* Sn₂BaO₃ (C2/c), +1.5% shear, axes [001] and [010]: TASK calculated band gap 1.96 eV
* Zn₄Hg₃CdSe₈ (P3m1): GW (G₀W₀@r2SCAN) calculated band gap 0.52 eV
* β-GaS (P6₃/mmc), initially P63/mmc: r2SCAN+D3(BJ) calculated band gap 1.95 eV; vs lab value: band gap = 2.62 eV (beta, hexagonal layered, single crystal, 10 K, optical transmission)
* Ba3SSe2 (Immm): GW (G₀W₀@r2SCAN) calculated band gap 3.36 eV
* TiNb₂SiC₄ (P3m1), +2.4% strain along the [112̄0] axis, no transverse cell relaxation: HSE06 calculated band gap 0.00 eV
* V₂TiSi₂ (P4/mbm): r2SCAN calculated band gap 0.00 eV
* NaAgZnS2 (P3m1): HSE06 calculated band gap 0.77 eV
* SrIrZn2 (R3m), -4.5% biaxial strain in the (0001) plane, other dimensions held: HSE12s calculated band gap 0.00 eV
* beta-Ga₂O₃ (C2/m), under biaxial strain of +3% in the (010) plane: vdW-DF-cx calculated band gap 1.58 eV; vs lab value: unstrained Ga2O3 (C2/m): band gap = 4.8 eV
* CsKIn2O2 (Cm), +1.2% shear strain between [001] and [010]: TASK calculated band gap 2.11 eV
* Ti₄CN₂ (I4/mmm), lattice fixed to that of Hf₄CN₂: PBEsol calculated band gap 0.00 eV
* GaBr₂I (P1̄), P = 8 GPa: HSE06+D3 calculated band gap 3.09 eV
* InGaAlSb3 (Cm): vdW-DF-cx calculated band gap 0.22 eV
* TaPtSi (P63mc): HSE12 calculated band gap 0.00 eV
* SnBe₂GeP₄ (I4̄), lattice fixed to that of Be₂SnSiP₄: PBEsol calculated band gap 0.72 eV
* Ag₂CO₃ (P2₁/m), P = 12 GPa: HSE06 calculated band gap 2.02 eV; vs lab value: Ag2CO3 (monoclinic, P21/m) at ambient pressure: band gap = 2.5 eV